First-principles data

crystal	space group	system	functional	remark	result	lab value
cubic Rh3Ir	Pm-3m, #221	+3% uniaxial strain parallel to [001]	GGA-PBEsol	without LO-TO splitting	top optical phonon 230 cm-1	-
ZrNbC	P-62m	on the lattice of ZrWC	WC	-	density of states within about 0.2 eV of the Fermi level 0.828 states/eV per atom	-
trigonal Cd3HgS2Se2	P3m1, #156	-	GGA-PBEsol	-	elastic constant C44 13.44 GPa; Poisson's ratio (Hill average) 0.373; longitudinal speed of sound in a polycrystal 3.584 km/s; transverse speed of sound in a polycrystal 1.612 km/s; elastic Debye temperature 181.5 K	-
monoclinic InAl6Sb3As4	C2/m, #12	under 8 GPa pressure	HSEsol	-	density of states within about 0.4 eV of the Fermi level 0.259 states/eV per atom	-
VRh4	I4/m	-	rMS-RPBEl	-	volume 14 Å³/atom	-
rhombohedral Be3CdZn3S7	R3m, #160	-	HSE	-	calculated smallest direct gap 2.994 eV	-
dhcp Pd	-	-	r²SCAN	-	volume 15 Å³/atom	Pd (Fm-3m): volume 14.71 Å³/atom (diffraction)
KYSSe	R3m	-	GGA-PBEsol	-	elastic constant C13 24.07 GPa; elastic constant C33 70.46 GPa; elastic constant C44 26.82 GPa; Poisson's ratio (Hill average) 0.237; longitudinal speed of sound in a polycrystal 4.619 km/s; transverse speed of sound in a polycrystal 2.711 km/s	-
trigonal W3MoSe2Te6	P3m1, #156	+1.2% uniaxial strain parallel to [1-100]	HSE	-	calculated smallest direct gap 0.531 eV	-
hexagonal RuGe	P6/mmm, #191	-	HISS	-	density of states within about 0.2 eV of the Fermi level 0.698 states/eV per atom	-
orthorhombic ordered Mg0.25Zn0.75O	Cmmm, #65	-	rigid-ion Morse (force field)	-	volume 9 Å³/atom	-
rhombohedral Sn7Se5Te2	R-3m, #166	-	SevenNet-0 (machine-learned potential)	-	volume 29 Å³/atom	-